We ran PET-OMat-S (machine-learned potential) on In3Ga4SbAs6 (R3m) and found that its single-crystal elastic constant C44 is 24.79 GPa, its isotropic Poisson ratio (VRH) is 0.266, its hardness (Vickers, empirical estimate) is 4.250 GPa, its isotropic aggregate V_P is 4.116 km/s, its transverse wave speed c_T in a polycrystalline solid is 2.325 km/s and its Debye characteristic temperature from elastic data is 255.9 K.
We ran PET-OMat-S (machine-learned potential) on RbMgCrBr6 (P312) and found that its single-crystal elastic constant C44 is 5.31 GPa, its isotropic Poisson ratio (VRH) is 0.290, its isotropic aggregate V_P is 2.626 km/s, its transverse wave speed c_T in a polycrystalline solid is 1.428 km/s and its Debye characteristic temperature from elastic data is 145.5 K.
We ran MACE-MPA-0 (machine-learned potential) on CoPtFe5 (R3m) and found that its single-crystal elastic constant C44 is 26.37 GPa, its isotropic Poisson ratio (VRH) is 0.411, its isotropic aggregate V_P is 4.413 km/s, its transverse wave speed c_T in a polycrystalline solid is 1.714 km/s and its Debye characteristic temperature from elastic data is 247.9 K.
When cubic Mn3Sn (Pm-3n) is calculated with hybrid DFT (HSE06) (remark: not the ground state), the single-crystal elastic constant C44 is 23.55 GPa, the largest on-site spin moment is 4.245 μB, the isotropic Poisson ratio (VRH) is 0.270, the isotropic aggregate V_P is 4.060 km/s, the transverse wave speed c_T in a polycrystalline solid is 2.279 km/s and the Debye characteristic temperature from elastic data is 285.3 K. As measured, Mn3Sn (P63/mmc) has an ordered moment of 3 μB (for Mn, by neutron diffraction).
We ran MACE-MPA-0 (machine-learned potential) on rhombohedral ScBi2FeO6 (R-3) and found that its single-crystal elastic constant C44 is 42.36 GPa, its isotropic Poisson ratio (VRH) is 0.274, its isotropic aggregate V_P is 4.706 km/s, its transverse wave speed c_T in a polycrystalline solid is 2.626 km/s and its Debye characteristic temperature from elastic data is 364.1 K.
We ran PET-MAD-S 1.6 (machine-learned potential) on hexagonal CsY2TlTe4 (P-6m2) and found that its single-crystal elastic constant C44 is 17.16 GPa, its isotropic Poisson ratio (VRH) is 0.256, its isotropic aggregate V_P is 3.033 km/s, its transverse wave speed c_T in a polycrystalline solid is 1.736 km/s and its Debye characteristic temperature from elastic data is 171.9 K.
When rhombohedral Pb2CdSnSe4 (R3m) is calculated with PET-MAD-S 1.6 (machine-learned potential), the single-crystal elastic constant C44 is 25.23 GPa, the isotropic Poisson ratio (VRH) is 0.335, the isotropic aggregate V_P is 3.254 km/s, the transverse wave speed c_T in a polycrystalline solid is 1.621 km/s and the Debye characteristic temperature from elastic data is 179.9 K.
When rhombohedral Cd5Hg2Se7 (R3m) is calculated with SevenNet-l3i5 (machine-learned potential), the single-crystal elastic constant C44 is 11.54 GPa, the isotropic Poisson ratio (VRH) is 0.363, the isotropic aggregate V_P is 3.228 km/s, the transverse wave speed c_T in a polycrystalline solid is 1.495 km/s and the Debye characteristic temperature from elastic data is 161.0 K.
We ran PET-OMat-S+D3(BJ) (machine-learned potential) on In3GaTe4 (P3m1) and found that its single-crystal elastic constant C44 is 10.55 GPa and its isotropic Poisson ratio (VRH) is 0.273.
When cubic LiHfPd2 (Fm-3m) (on the lattice of MgHfPd2) is calculated with hybrid DFT (HSE06), the single-crystal elastic constant C44 is 23.49 GPa, the isotropic Poisson ratio (VRH) is 0.415, the isotropic aggregate V_P is 3.436 km/s, the transverse wave speed c_T in a polycrystalline solid is 1.312 km/s and the Debye characteristic temperature from elastic data is 172.0 K.
When LiZrCoSi (F-43m) (on the lattice of LiZrIrSi) is calculated with hybrid DFT (HSE06), the single-crystal elastic constant C44 is 61.21 GPa, the largest on-site spin moment is 0.000 μB, the isotropic Poisson ratio (VRH) is 0.225, the isotropic aggregate V_P is 5.644 km/s, the transverse wave speed c_T in a polycrystalline solid is 3.361 km/s and the Debye characteristic temperature from elastic data is 453.1 K.
When rhombohedral BaIrCu2 (R-3m) is calculated with PET-OMat-S (machine-learned potential), the single-crystal elastic constant C44 is 7.98 GPa and the isotropic Poisson ratio (VRH) is 0.354.